Simulation summary

When cubic Ag$_{3}$SBr (silver sulfide bromide) in Pm$\bar{3}$m is calculated with r²SCAN+rVV10, the volume is 23 Å3/atom.

We ran r²SCAN+D4 on monoclinic BiSc$_{2}$Se$_{3}$Br$_{3}$ in P2$_{1}$/m and found that its volume is 29 Å3/atom.

When trigonal Ne$_{2}$Tl$_{2}$Ca$_{7}$O$_{8}$ in P$\bar{3}$m1 is calculated with r²SCAN+rVV10, the volume is 16 Å3/atom.

We ran r²SCAN+U on monoclinic Ba$_{2}$CoSiO$_{6}$ in P2$_{1}$ and found that its volume is 16 Å3/atom.

We ran r²SCAN+rVV10 on tetragonal Tl$_{2}$ZnGeTe$_{4}$ in I$\bar{4}$2m and found that its volume is 30 Å3/atom.

When trigonal Ni$_{3}$Ga$_{3}$SnGe$_{2}$ in P3m1 is calculated with r²SCAN, the volume is 16 Å3/atom.

Experiment gives NaSiBO4 (P21/c) a volume of 10.20 Å³/atom (diffraction). When hexagonal NaSiBO$_{4}$ in P6$_{3}$ (non-spin-polarized) is calculated with r²SCAN, the volume is 10 Å3/atom.

We ran r²SCAN on tetragonal CaAuGa$_{3}$ in I4mm and found that its volume is 20 Å3/atom.

When monoclinic TlSr$_{2}$PoO$_{6}$ in P2$_{1}$/c is calculated with r²SCAN, the volume is 15 Å3/atom.

When rhombohedral NaMnV$_{2}$Se$_{4}$ in R$\bar{3}$m is calculated with r²SCAN, the volume is 20 Å3/atom.

In experiments on GdMg3 (Fm-3m), the volume is 24.41 Å³/atom (diffraction). When GdMg3 in Pm-3m is calculated with r²SCAN, the volume is 26 Å3/atom.

We ran r²SCAN on tetragonal Mg(O$_{2}$)$_{2}$ (magnesium superoxide) in I4$_{1}$/a and found that its volume is 19 Å3/atom.

We ran r²SCAN on PbOs2O6 in Cmmm and found that its volume is 13 Å3/atom.

As measured, Zn2Mo3O8 (P63mc) has a volume of 10.94 Å³/atom (diffraction). We ran r²SCAN on rhombohedral Zn$_{2}$Mo$_{3}$O$_{8}$ in R3m (non-spin-polarized) and found that its volume is 11 Å3/atom.

When orthorhombic EuAsTe in Pnma is calculated with GGA-PBE, the volume is 28 Å3/atom.

We ran r²SCAN on UOF in P4/nmm and found that its volume is 16 Å3/atom.